Calculated properties

formula	symmetry	system	experiment	functional	result
AlGa₃S₂SeTe	P1, no. 1	-	-	HSE06+D3	unit-cell edge length a 3.753 angstrom; b 6.478 angstrom; lattice parameter c 8.512 angstrom; ρ 4.200 g/cm³; mean nearest-neighbour (NN) spacing 2.406 angstrom
Co₄Ge₃Hf	I4/mmm, no. 139	-	-	AM05	cell volume per atom 12 Å³/atom
Ba2LaRuO6	R-3	+2% uniaxial strain along [0001]	unstrained Ba2LaRuO6 (P-1): volume = 15.59 Å³/atom (diffraction)	r2SCAN meta-GGA	cell volume per atom 16 Å³/atom
MgSe₃Zn₂	P3̄m1, no. 164	-	-	DFT (PBEsol)	formation energy per atom -0.7 eV per atom